DFT-HSE06 gives Cd2InNaS4 (Fmm2) a calculated energy band gap of 2.62 eV.
DFT-r2SCAN gives BaCaO2 (P4/mmm) a calculated energy band gap of 2.49 eV.
HSE06+D3(BJ) predicts that C14H10N4Se4 (P-1) has a calculated energy band gap of 0.00 eV.
DFT-r2SCAN predicts that GdLuO3 (P63/mmc) (on the lattice of GdScO3) has a calculated energy band gap of 3.37 eV.
r2SCAN+D3(BJ) gives Ag6AsPS6 (R3) a calculated energy band gap of 1.28 eV.
DFT-PBEsol predicts that Pt2Ni (Immm) (no spin) has a calculated energy band gap of 0.00 eV.
DFT-r2SCAN predicts that BiISr2 (R-3m) has a calculated energy band gap of 1.39 eV.
HSE12s gives GeMg4O8Si (F-43m) ((001) in-plane biaxial strain of -1.5%) a calculated energy band gap of 6.57 eV.
DFT-HSE06 predicts that BaFGeSc (P4/nmm) has a calculated energy band gap of 1.42 eV.
GW (G0W0 from r2SCAN) gives C4H4Cl2 (P-1) a calculated energy band gap of 5.39 eV.
DFT-r2SCAN gives Sc2Rh4ZnSn (R-3m) a calculated energy band gap of 0.00 eV.
AM05 predicts that Pd5SeY (P4/mmm) (under uniaxial strain of +3% in the [001] direction) has a calculated energy band gap of 0.00 eV.
HSE06+D3 predicts that C4Cl6 (C2/m) (at 6 GPa) has a calculated energy band gap of 4.86 eV.
DFT-HSE06 gives Al2IrNi2PtTi2 (P-4m2) a calculated energy band gap of 0.00 eV.
HSE03 gives Hf2La2O5Se2 (I4/mmm) a calculated energy band gap of 2.59 eV.
DD-RSH-CAM gives Be2PN3 (Cmc21) a calculated energy band gap of 7.37 eV.
DFT-HSE06 predicts that CrNb3 (C2/m) has a calculated energy band gap of 0.00 eV.
TM gives RbNaSc2S4 (P-6m2) a calculated energy band gap of 1.79 eV.
DFT-r2SCAN gives 2H-barium nickelate a calculated energy band gap of 1.59 eV.
OFR2 gives Ba2FeO6Pt (Fm-3m) ((110) in-plane biaxial strain of +1.6%) a calculated energy band gap of 0.00 eV.
DFT-HSE06 gives nickel diselenide (P-3m1) a calculated energy band gap of 0.00 eV.
HSEsol predicts that Ge3Mo5 (I4/mcm) (under uniaxial strain of -0.75% in the [110] direction) has a calculated energy band gap of 0.00 eV. As measured, unstrained Ge3Mo5 (I4/mcm) has a band gap of 0 eV (metallic, no gap).
SOGGA11-X gives wurtz-stannite copper zinc germanium selenide (with the lattice vectors of Cu2ZnSiSe4) a calculated energy band gap of 2.92 eV. In the lab, unstrained Cu2ZnGeSe4 (I-4) shows a band gap of 1.38 eV (powder, diffuse reflectance).
HSE06+D3(BJ) predicts that Bi2CuNaO2S2 (P-4m2) has a calculated energy band gap of 1.73 eV.